Calculated properties

Hg3S2Te (space group C2) (P1 ordered phase, 27% dissimilar pairs) was studied in LDA, where its energy relative to the C2 ordering with 27% unlike pairs equals 0.000 meV/atom.
Within HSE06, CsLiTe2 (space group P6_3/mmc) is found to have a calculated E_gap of 0.78 eV.
Within PBEsol, Sr2RhO4 (space group I4/mmm) is found to have an average volume per atom of 13.4 Å3/atom.
Within PBEsol, Li4NCl (space group R-3m) is found to have a lattice parameter a of 3.612 Å, a c-axis lattice parameter of 19.62 Å, a ρ_calc of 1.735 g/cm³, an avg. NN distance rNN of 2.068 Å, a smallest first-neighbour distance of chlorine of 2.492 Å and a first-shell Cl bond distance (max.) of 2.492 Å. Experiment gives it a = 3.661, c = 19.743 Å (powder X-ray diffraction).
VSe (space group Fm-3m) (relaxed from R-3m) was studied in LDA (remark: not the ground state), where its mean density of states in a window of roughly ±0.2 eV centred on EF equals 1.606 states/eV per atom, its ⟨vF⟩ equals 1.967 10⁵ m/s, its spin polarization ratio near the Fermi energy equals 83.23 % and its largest on-site spin moment equals 2.637 Bohr magnetons.
Within LAK, C11b WSi2 (remark: doubtful: it includes the strain energy of another functional's geometry) is found to have an enthalpy of formation of -0.22 eV/atom. In experiments on it, the formation enthalpy is -92 kJ/mol (MoSi2-type, C11b, 298 K).
Within PBEsol, MnCoGeSi (space group P21) is found to have an average volume per atom of 11.6 Å3/atom.
Within PBE, a two-dimensional crystal of IrNbS4 (keeping the TaNbS4 lattice) is found to have an IP of 4.91 eV.
A sheet of GaTe (+3% uniaxial strain in its plane, at right angles to a shortest lattice vector) was studied in PBEsol+D3(BJ) (remark: without LO-TO splitting), where its highest optical phonon frequency at Γ equals 298 cm⁻¹.
A two-dimensional crystal of Sn2S3Se (+3% equibiaxial in-plane strain) was studied in LDA, where its calculated minimum direct band gap equals 1.171 eV.
HfTiGeSi3 (space group C2) (ε_biax = -0.8% in the (010) plane) was studied in PBE, where its lattice parameter a equals 4.957 Å, its cell length b equals 8.585 Å, its c-axis lattice parameter equals 5.019 Å, its ρ_calc equals 6.842 g/cm³, its avg. NN distance rNN equals 2.597 Å and its smallest first-neighbour distance of germanium equals 2.591 Å.
Sr2HfPbO6 (space group C2/m) was studied in r2SCAN (remark: doubtful), where its orientationally averaged effective hole mass (harmonic average) equals 2.167 m_e.
Within B3LYP, laurite (RuS2) (starting from the P1 structure) is found to have a calculated minimum direct band gap of 2.623 eV. When RuS2 (Pa-3) is measured, the smallest direct gap is 1.85 eV.
Within PBEsol, MgZrRuAl (space group F-43m) is found to have an enthalpy of formation of -0.27 eV/atom.
InAlPSb (space group Pmm2) was studied in PET-OMat-S (machine-learned potential) (remark: without LO-TO splitting), where its highest optical phonon frequency at Γ equals 352 cm⁻¹.
Ga2PAs (space group P3m1) ([11-20]–[1-100] shear strain: +4.5%) was studied in PBEsol+D3, where its conduction-band effective mass equals 0.15 m_e.
A sheet of ZrS2 (-0.75% uniaxial strain along a shortest lattice vector) was studied in WC, where its IP equals 6.26 eV.
Within MACE-MPA-0 (machine-learned potential), Mg2PCl (space group R3m) (ε_biax = +2.4% in the (0001) plane) is found to have a frequency of the lowest Γ-point optical mode (negative values denote imaginary frequencies) of 65.32 cm⁻¹.
Within PBE, Sn2Pt2S7Se (space group Cm) is found to have an average volume per atom of 23.4 Å3/atom.
Within LDA, Co2CrSi (space group Fm-3m) is found to have an average volume per atom of 10.5 Å3/atom.
Within MACE-MPA-0 (machine-learned potential), Nb2W3C2N3 (space group P-6m2) is found to have an enthalpy of formation of -0.33 eV/atom.
Within PBE, zinc-blende ZnS (space group F-43m) (ε_biax = -1.2% in the (001) plane) is found to have a frequency of the lowest Γ-point optical mode (negative values denote imaginary frequencies) of 268.0 cm⁻¹.
ZnCd3S2Se2 (space group P3m1) was studied in PBEsol (remark: without LO-TO splitting), where its highest optical phonon frequency at Γ equals 314 cm⁻¹.
half-Heusler TaFeSb (space group F-43m) was studied in PBE, where its average volume per atom equals 17.6 Å3/atom.